First-principles data

1. half-Heusler lithium zinc phosphide: DFT (PBEsol) volume per atom 15.1 Å³ per atom [expt.: volume 16.08 Å³/atom (diffraction)]
2. ordered SrMgAuSi1.5Ge0.5 (C2): HSE03 volume per atom 20.8 Å³ per atom
3. titanium ditelluride (TiTe2) (R3m): rVV10 volume per atom 28.5 Å³ per atom [expt.: TiTe2 (P-3m1): volume 26.76 Å³/atom (diffraction)]
4. CsRbGeBr2Cl2 (I4mm): HISS volume per atom 36.5 Å³ per atom
5. PtNi5 (P-6m2): DFT (PBEsol) volume per atom 11.5 Å³ per atom
6. Sc4La3BiO12 (P1), +1% biaxial strain in the (001) plane: PET-MAD-S 1.6 (machine-learned potential) volume per atom 13.6 Å³ per atom
7. AuAgIn4 (P4/mmm): hybrid DFT (HSE06) volume per atom 24.2 Å³ per atom
8. Ti3MoIr2 (Cmmm), +0.5% biaxial strain in the (001) plane: HISS volume per atom 14.8 Å³ per atom